How well do first-principles methods describe Cs2RbYF6 (Fm-3m)?

### Lattice constant a
| source | value | notes |
|---|---|---|
| DFT-PBE | 9.798 Å | calculated |
| DFT (LDA) | 9.389 Å | calculated |
| expt. | 9.625 Å | diffraction |

### Volume
| source | value | notes |
|---|---|---|
| DFT (LDA) | 20.69 Å³/atom | calculated |
| DFT-HSE06 | 23.03 Å³/atom | calculated |
| SevenNet-0 (machine-learned potential) | 23.71 Å³/atom | calculated |
| PET-MAD-S 1.6 (machine-learned potential) | 22.35 Å³/atom | calculated |
| DFT-r2SCAN | 22.48 Å³/atom | calculated |
| DFT-PBE | 23.59 Å³/atom | calculated |
| expt. | 22.29 Å³/atom | diffraction |